| Formula | Symmetry | System | experiment | Functional | Net moment [μB per atom] |
|---|---|---|---|---|---|
| tetragonal perovskite O3RuSr | I4/mcm | +1% (110) biaxial strain | O3RuSr (Pnma): net moment 0.324 μB/atom (roughly, extrapolated to 0 K, by SQUID magnetometry, on a single crystal) | DFT-r2SCAN | 0.40 |
| tetragonal GeLaMn2Si | I4mm | - | - | DFT (LDA) | 0.65 |
| Cu2Sb-type AlGeMn | P4/nmm | +2% strain along the [001] axis, no transverse cell relaxation | unstrained AlGeMn (Cu2Sb type, P4/nmm): saturation moment per atom 0.567 μB (spontaneous moment) | r2SCAN-L | 0.73 |
| monoclinic CoO8S2Sr | C2/m | in the unit cell of BaCoS2O8 | - | DFT-r2SCAN | 0.25 |